- ordered SnTe₀.₂₅Se₀.₂₅S₁.₅ (C2), 1/1 SL: r2SCAN mean distance from Se to its 2 nearest neighbours 2.534 Å, mean distance from Te to its 2 nearest neighbours 2.742 Å
- HfZrCN (Pm), 2 + 2 superlattice: PBEsol (remark: doubtful: it includes the strain energy of another functional's geometry) energy of formation -1.5 eV per atom
- hafnium diselenide (HfSe₂), 2D sheet, bilayer, one layer rotated by 180°, Se at the hollow site: HSEsol electron affinity 5.5 eV
- GaAlAs2 (Cm): PBEsol mean distance from As to its 4 nearest neighbours 2.456 Å
- Bi₂SeTe₂, 2D sheet, parallel bilayer, Te-on-Se stacking: PBE+D3(BJ) lattice constant a 4.277 Å, mean distance to the nearest neighbour 3.051 Å, height between the outermost atoms 17.18 Å, spacing of the two layers' centres 9.938 Å
- GaTe, sheet: r2SCAN+rVV10 electron affinity 3.8 eV
- indium(I) iodide (InI) (Cmcm): PBEsol lattice constant a 4.744 Å, lattice constant b 12.46 Å, lattice constant c 4.689 Å, density 5.791 g/cm³, mean distance to the nearest neighbour 3.207 Å, mean distance from I to its 5 nearest neighbours 3.351 Å [measured: a = 4.75, b = 12.76, c = 4.91 Å (diffraction, on the paper's own axes), density 5.32 g/cm³]
- PdPtTe₂Se₂ (P2/m), 1/1 SL: PBE+D3(BJ) density of states within about 0.4 eV of the Fermi level 0.412 states/eV per atom
- Al2Ga2P3N (Cm), 2 + 2 superlattice: GFN1-xTB (tight binding) volume 20 Å³ per atom
- Ta3AsP2 (Imm2): PBE volume 16 Å³ per atom
- LiNaTe (P4/nmm): SCAN calculated band gap 2.9 eV
- ScSbSeTe₂, 2D sheet, 180°-twisted bilayer with Se directly above non-interfacial Te: LDA (remark: doubtful) ionization potential 5.9 eV
- PdPtTe₄ (P2/m): PBEsol density 9.330 g/cm³, mean distance to the nearest neighbour 2.688 Å, lattice constant a 5.109 Å, lattice constant b 4.042 Å, lattice constant c 6.999 Å, β of the conventional cell 90.22 °
- cristobalite-like germanium diselenide (I-42d): PBEsol energy of formation -0.2 eV per atom [measured: GeSe2 (P21/c): formation enthalpy -102 kJ/mol (by combustion calorimetry in fluorine)]
- Co₂SrAs₂ (I4/mmm): PW91 calculated band gap 0.0 eV
- Al2AsBi (P-4m2): PBEsol energy of formation -0.1 eV per atom
- Mn2S2TeSe (Pm), 1 + 1 superlattice: rev-vdW-DF2 density 5.299 g/cm³, mean distance to the nearest neighbour 2.393 Å, lattice constant a 5.962 Å, lattice constant b 3.353 Å, lattice constant c 5.970 Å, β of the conventional cell 92.34 °
- lithium thiophosphate (Li₃PS₄) (I-42m): mBJ calculated band gap 3.9 eV
- HfTiNb2C2N2 (P3m1), 2 + 2 superlattice: LDA energy of formation -1.3 eV per atom
- BiSbTe₃, 2D sheet, 2L, θ = 180°, Te aligned over a deeper Te atom: r2SCAN (remark: doubtful) ionization potential 4.9 eV
- Mo₂VTaTi₂ (Imm2), 1/1 SL: PET-OMAD-S (machine-learned potential) shear modulus (Hill average) 51.30 GPa, Young's modulus (Hill average) 139.9 GPa, highest zone-centre vibration of the computed cell 417.9 cm⁻¹, Poisson's ratio (Hill average) 0.363, longitudinal speed of sound in a polycrystal 5.152 km/s, transverse speed of sound in a polycrystal 2.386 km/s
- CuCoNiGe2 (Pm), 2 + 2 superlattice: SevenNet-l3i5 (machine-learned potential) elastic Debye temperature 348.2 K
- MnCoPt3Ni3 (Pmm2), 1 + 1 superlattice: r2SCAN density of states within about 0.4 eV of the Fermi level 0.697 states/eV per atom, spin polarisation near the Fermi level -42.07 %, largest spin moment on one atom 3.847 μB
- silicon ditelluride (SiTe₂), 2D sheet, parallel bilayer, Te-on-Si stacking: PBEsol work function 4.9 eV
- ordered ZrGe₀.₅Si₀.₅O₄ (I-4): PBE volume 10 Å³ per atom
- ordered In₀.₅Al₀.₂₅Ga₀.₂₅As₀.₂₅Sb₀.₇₅ (Pmm2), 1/1 SL: MACE-MPA-0+D3(BJ) (machine-learned potential) bulk modulus 52 GPa
- Sb2Se2Te, sheet: r2SCAN+D3(BJ) energy of formation -0.1 eV per atom
- In2O3 (P-3m1): PBE calculated band gap 0.8 eV [measured: In2O3 (cubic, Ia-3): band gap 2.8 eV (direct)]
- NaCl-type cadmium sulfide: PBE volume 21 Å³ per atom [measured: CdS (F-43m): volume 24.81 Å³/atom (diffraction)]
- ZrHfSO (P3m1), 1/1 SL: PBEsol calculated band gap 0.0 eV
- SnRbCsCl₆ (R-3m), 2/2 SL: PBE volume 33 Å³ per atom
- BiSbSeTe2, sheet: PBE+D3 (remark: doubtful: it includes the strain energy of another functional's geometry) energy of formation -0.2 eV per atom